{"compound": "SO2", "space_group": "Aea2", "system": "at 3 GPa", "method": "HSE06+D3", "cell parameter a [angstrom]": 5.717, "unit cell dimension b [angstrom]": 5.593, "cell parameter along the c axis [angstrom]": 5.730, "density ρ [g cm⁻³]": 2.322, "mean nearest-neighbour distance [angstrom]": 1.423, "smallest first-neighbour distance of sulfur [angstrom]": 1.423, "measured": "SO2 (Aea2): a = 6.07, b = 5.94, c = 6.14 Å (143 K, diffraction, on the paper's own axes); SO2 (phase not stated) at ambient pressure: density 1.928 g/cm³ (82 K)"}
{"compound": "HfNb3O8", "space_group": "R-3m", "method": "DFT-r2SCAN", "cell parameter a [angstrom]": 3.583, "cell parameter along the c axis [angstrom]": 33.55, "density ρ [g cm⁻³]": 7.815, "mean nearest-neighbour distance [angstrom]": 2.132, "smallest first-neighbour distance of hafnium [angstrom]": 2.175, "longest center-to-vertex distance in the Hf coordination polyhedron [angstrom]": 2.193}
{"compound": "trigonal B2PAs", "space_group": "No. 156", "system": "biaxially strained by +2.4% in the (0001) plane", "method": "DFT-PBEsol", "cell parameter a [angstrom]": 3.351, "cell parameter along the c axis [angstrom]": 5.409, "density ρ [g cm⁻³]": 4.026, "mean nearest-neighbour distance [angstrom]": 2.010, "smallest first-neighbour distance of boron [angstrom]": 1.972, "longest center-to-vertex distance in the B coordination polyhedron [angstrom]": 2.095}
{"compound": "Sc3CAs", "space_group": "Cmcm", "method": "DFT-r2SCAN", "cell parameter a [angstrom]": 3.566, "unit cell dimension b [angstrom]": 11.22, "cell parameter along the c axis [angstrom]": 8.657, "density ρ [g cm⁻³]": 4.252, "mean nearest-neighbour distance [angstrom]": 2.391}
{"compound": "CdTl4P4Se", "space_group": "R3m", "system": "+1.2% uniaxial strain along [1-100]", "method": "DFT-r2SCAN", "cell parameter a [angstrom]": 4.316, "cell parameter along the c axis [angstrom]": 52.58, "density ρ [g cm⁻³]": 6.710, "mean nearest-neighbour distance [angstrom]": 2.604, "smallest first-neighbour distance of cadmium [angstrom]": 2.531, "longest center-to-vertex distance in the Cd coordination polyhedron [angstrom]": 2.688}
{"compound": "orthorhombic MgCu2ZnO4", "space_group": "No. 25", "system": "Pmm2 atomic arrangement with 100% mixed pairs", "method": "DFT-r2SCAN", "cell parameter a [angstrom]": 3.743, "unit cell dimension b [angstrom]": 4.051, "cell parameter along the c axis [angstrom]": 5.697, "density ρ [g cm⁻³]": 5.396, "mean nearest-neighbour distance [angstrom]": 1.978}
{"compound": "diaboleite (H4Pb2CuO4Cl2)", "method": "DFT-r2SCAN", "cell parameter a [angstrom]": 5.871, "cell parameter along the c axis [angstrom]": 5.512, "density ρ [g cm⁻³]": 5.392, "mean nearest-neighbour distance [angstrom]": 1.506, "measured": "a = 5.84, c = 5.47 Å (diaboleite, single crystal, Weissenberg and Laue X-ray), density 5.48 g/cm³ (diaboleite, single crystal, calculated from measured cell, X-ray cell)"}
{"compound": "orthorhombic VAu2", "space_group": "No. 63", "system": "biaxially strained by -1% in the (001) plane", "method": "DFT-PBEsol", "cell parameter a [angstrom]": 8.333, "unit cell dimension b [angstrom]": 4.731, "cell parameter along the c axis [angstrom]": 4.801, "density ρ [g cm⁻³]": 15.61, "mean nearest-neighbour distance [angstrom]": 2.718, "smallest first-neighbour distance of vanadium [angstrom]": 2.718, "measured": "VAu2 (Cmcm): a = 8.482, b = 4.81, c = 4.684 Å (diffraction, on the paper's own axes)"}
{"compound": "monoclinic IrCo2AgAl4", "space_group": "No. 12", "system": "R-3m ordering", "method": "DFT-PBEsol", "cell parameter a [angstrom]": 7.247, "unit cell dimension b [angstrom]": 4.167, "cell parameter along the c axis [angstrom]": 7.292, "density ρ [g cm⁻³]": 8.422, "mean nearest-neighbour distance [angstrom]": 2.505}
{"compound": "CaPbMo2O8", "space_group": "I-4", "method": "DFT-HSE06", "cell parameter a [angstrom]": 5.365, "cell parameter along the c axis [angstrom]": 11.82, "density ρ [g cm⁻³]": 5.534, "mean nearest-neighbour distance [angstrom]": 1.896}
{"compound": "zircon-type ScVO4", "space_group": "No. 141", "method": "DFT-HSE06", "cell parameter a [angstrom]": 6.789, "cell parameter along the c axis [angstrom]": 6.110, "density ρ [g cm⁻³]": 3.771, "mean nearest-neighbour distance [angstrom]": 1.768, "smallest first-neighbour distance of vanadium [angstrom]": 1.694, "longest center-to-vertex distance in the V coordination polyhedron [angstrom]": 1.694, "measured": "a = 6.78, c = 6.12 Å (diffraction), density 3600 kg/m³"}
{"compound": "rhombohedral TiSn2Te6", "space_group": "No. 148", "system": "R-3 atomic arrangement with 67% mixed pairs", "method": "r²SCAN+D3(BJ)", "cell parameter a [angstrom]": 7.197, "cell parameter along the c axis [angstrom]": 18.31, "density ρ [g cm⁻³]": 6.373, "mean nearest-neighbour distance [angstrom]": 2.821}
{"compound": "monoclinic ordered In2S0.5Se2.5", "space_group": "No. 12", "method": "DFT-r2SCAN", "cell parameter a [angstrom]": 17.00, "unit cell dimension b [angstrom]": 3.932, "cell parameter along the c axis [angstrom]": 8.009, "density ρ [g cm⁻³]": 5.724, "mean nearest-neighbour distance [angstrom]": 2.684, "lattice angle β of the conventional cell [degrees]": 106.2}
{"compound": "TaWMo3", "space_group": "Cm", "system": "-1.2% biaxial strain in the (001) plane", "method": "DFT-r2SCAN", "cell parameter a [angstrom]": 12.96, "unit cell dimension b [angstrom]": 4.440, "cell parameter along the c axis [angstrom]": 2.804, "density ρ [g cm⁻³]": 13.56, "mean nearest-neighbour distance [angstrom]": 2.700, "smallest first-neighbour distance of tantalum [angstrom]": 2.737}
{"compound": "TaSSe", "system": "nanosheet", "method": "DFT-r2SCAN", "cell parameter a [angstrom]": 3.403, "mean nearest-neighbour distance [angstrom]": 2.515, "z_max − z_min of the atomic positions [angstrom]": 3.206}
{"compound": "Ti3Si4C7", "space_group": "R3m", "system": "at 1.5 GPa", "method": "DFT-r2SCAN", "cell parameter a [angstrom]": 3.157, "cell parameter along the c axis [angstrom]": 55.53, "density ρ [g cm⁻³]": 3.533, "mean nearest-neighbour distance [angstrom]": 1.923, "smallest first-neighbour distance of silicon [angstrom]": 1.878, "longest center-to-vertex distance in the Si coordination polyhedron [angstrom]": 1.922}
{"compound": "TiSiGe", "space_group": "Amm2", "system": "+1.5% biaxial strain in the (010) plane", "method": "DFT-r2SCAN", "cell parameter a [angstrom]": 3.668, "unit cell dimension b [angstrom]": 3.559, "cell parameter along the c axis [angstrom]": 14.20, "density ρ [g cm⁻³]": 5.324, "mean nearest-neighbour distance [angstrom]": 2.557, "smallest first-neighbour distance of germanium [angstrom]": 2.473}
{"compound": "monoclinic CrMn2I6", "space_group": "No. 12", "system": "biaxially strained by +1% in the (001) plane", "method": "r²SCAN+rVV10", "cell parameter a [angstrom]": 7.322, "unit cell dimension b [angstrom]": 4.094, "cell parameter along the c axis [angstrom]": 20.41, "density ρ [g cm⁻³]": 5.015, "mean nearest-neighbour distance [angstrom]": 2.861, "smallest first-neighbour distance of manganese [angstrom]": 2.897}
{"compound": "tetragonal Ir3Co", "space_group": "No. 139", "system": "uniaxial strain ε = +2% along [001]", "method": "DFT-PBEsol", "cell parameter a [angstrom]": 3.725, "cell parameter along the c axis [angstrom]": 7.668, "density ρ [g cm⁻³]": 19.84, "mean nearest-neighbour distance [angstrom]": 2.634, "smallest first-neighbour distance of cobalt [angstrom]": 2.634, "longest center-to-vertex distance in the Co coordination polyhedron [angstrom]": 2.673}
{"compound": "C2Cl16Si6", "space_group": "P-1", "system": "at 3 GPa", "method": "r²SCAN+D3(BJ)", "cell parameter a [angstrom]": 8.089, "unit cell dimension b [angstrom]": 8.475, "cell parameter along the c axis [angstrom]": 8.616, "density ρ [g cm⁻³]": 2.489, "mean nearest-neighbour distance [angstrom]": 1.974, "smallest first-neighbour distance of chlorine [angstrom]": 2.007}
{"compound": "tetragonal LaMnSiN", "space_group": "No. 129", "system": "uniaxial strain ε = -1.2% along [001]", "method": "DFT-PBEsol", "cell parameter a [angstrom]": 3.785, "cell parameter along the c axis [angstrom]": 8.457, "density ρ [g cm⁻³]": 6.468, "mean nearest-neighbour distance [angstrom]": 2.079, "smallest first-neighbour distance of silicon [angstrom]": 1.778, "longest center-to-vertex distance in the Si coordination polyhedron [angstrom]": 1.778}
{"compound": "rhombohedral Sc8Ge4O", "space_group": "No. 166", "system": "at 5 GPa", "method": "DFT-PBEsol", "cell parameter a [angstrom]": 6.410, "cell parameter along the c axis [angstrom]": 19.77, "density ρ [g cm⁻³]": 4.717, "mean nearest-neighbour distance [angstrom]": 2.449, "⟨dNN⟩ (O site, 6-fold coordination) [angstrom]": 2.195}
{"compound": "monoclinic Ti10PdPt", "space_group": "No. 12", "method": "DFT-r2SCAN", "cell parameter a [angstrom]": 8.793, "unit cell dimension b [angstrom]": 6.495, "cell parameter along the c axis [angstrom]": 7.243, "density ρ [g cm⁻³]": 6.571, "mean nearest-neighbour distance [angstrom]": 2.723, "lattice angle β of the conventional cell [degrees]": 107.6}
{"compound": "trigonal Na2SnF6", "space_group": "No. 162", "method": "DFT-HSE06", "cell parameter a [angstrom]": 5.493, "cell parameter along the c axis [angstrom]": 4.780, "density ρ [g cm⁻³]": 3.705, "mean nearest-neighbour distance [angstrom]": 2.055, "measured": "Na2SnF6 (tetragonal): density 3.64 g/cm³"}